Calculated properties

BLYP gives CdCo2F6 (P-31m) a maximum local spin moment of 2.672 μ_B.
r2SCAN gives Mg5MnS6 (C2/m) a maximum local spin moment of 4.504 μ_B.
HLE16 gives a (001) slab of Tl2ReCl2Br4 (C2/m) (5.9 Å thin film) (remark: not the ground state) a maximum local spin moment of 2.541 μ_B.
LDA predicts that an isolated sheet of CuS2C2O6F6 (P-1) (1L) has a maximum local spin moment of 0.000 μ_B.
r2SCAN gives a (10-11) slab of ilmenite-type NaMnCl3 (21.6 Å thin film) a maximum local spin moment of 4.573 μ_B.
TASK gives alpha-NiMoO4 a maximum local spin moment of 1.692 μ_B. In the lab, it shows an ordered moment of 1.45 μB (for Ni, 1.5 K, neutron powder diffraction).
LDA+U predicts that monoclinic Na3VF6 has a maximum local spin moment of 1.826 μ_B.
HSE06 gives a (10-10)-cut slab of Ba2TiMnSe6 (slab thickness of about 12 Å) (remark: not the ground state) a maximum local spin moment of 3.504 μ_B.
HSE12 gives a silver-on-nickel substitution (Ag_Ni) in CoPt4Ni4 (I4/mmm) (1/12 substitution) a maximum local spin moment of 2.473 μ_B.
HISS gives VBr2I (Cmcm) a maximum local spin moment of 1.952 μ_B.
DD-r2SCANH predicts that a neutral vacant silver site (Va_Ag) in Rb2AgCoCl6 (Fm-3m) (simulation box of 40 atoms) has a maximum local spin moment of 3.010 μ_B.
PBEsol gives the (010) surface of Ba2MnB2O6 (C2/m) (8.0 Å film) (remark: not the ground state) a maximum local spin moment of 4.230 μ_B.